DFT results

compound  symmetry  case  theory  result  measured
Ba₄HfO₆  R-3c  +1.5% uniaxial strain along [0001], other dimensions held  DFT (PBEsol)  tension-positive uniaxial stress 2.839 GPa  -
anatase-type ZrO2  I41/amd  -  r2SCAN meta-GGA  calculated direct band gap 4.665 eV  ZrO2 (monoclinic, P21/c): smallest direct gap = 5.3 eV (electron energy loss spectroscopy)